Calculated properties

BaCaMo₄O₈ (Amm2), [001] axis strained uniaxially by +2.4% / hybrid DFT (HSE06) / V/N 11.8 A^3/atom
PdGe (P2₁3), under 5 GPa pressure / DFT-LDA / V/N 14.7 A^3/atom [experimental value: PdGe (Pnma) at ambient pressure: volume 15.75 Å³/atom (diffraction)]